Simulation summary

## Pb4Se2STe (Cm), under uniaxial strain of +2% in the [001] direction
GFN1-xTB (tight binding) results
lowest zone-center optical phonon frequency (negative if imaginary): 37.38 cm⁻¹

## ordered Hf0.5Ti1.5Zn (P-3m1)
DFT-r2SCAN results
remark: doubtful
total magnetic moment per atom: 0.65 μB per atom

## Bi2S3 (R-3c)
rev-vdW-DF2 results
atomic volume: 28.5 Å^3/atom
lab value: Bi2S3 (Pnma): volume 25.35 Å³/atom (diffraction)

## Ga6N2Sb3As (P1)
DFT-HSE06 results
calculated band gap: 0.00 eV

## PbZr2HfO8 (I-42m)
SevenNet-l3i5 (machine-learned potential) results
atomic volume: 12.0 Å^3/atom

## MoPb3O6 (R-3)
DFT-HSE06 results
crystallographic density Dx: 8.188 g/cc
average nearest-neighbor distance: 2.040 Å
length of lattice vector a: 10.25 Å
cell length c: 10.88 Å
average of the 6 shortest interatomic distances from the Pb site: 2.565 Å

## ordered ZrTe0.75Se0.25 (I4mm)
SOGGA11 results
remark: doubtful: it relaxed to a cell whose proportions differ from the given one's by over 8%
formation enthalpy: -1.17 eV/atom

## Cu2SrBaAs2 (P-3m1), lattice parameters set to BaSrPt2As2 values
DFT-PBEsol results
electronic DOS in a window of about ±0.2 eV centered on the Fermi energy: 0.213 states/eV per atom
polarization-averaged intraband plasma energy: 1.707 eV
bare in-plane plasma frequency ωp,ab: 2.010 eV
Drude plasma frequency for light polarized along c: 0.816 eV
direction-averaged resistivity scaling figure of merit (ρ0λ): 68.19 10⁻¹⁶ Ω m²
in-plane ρ0 × λ (⊥ c): 51.97 10⁻¹⁶ Ω m²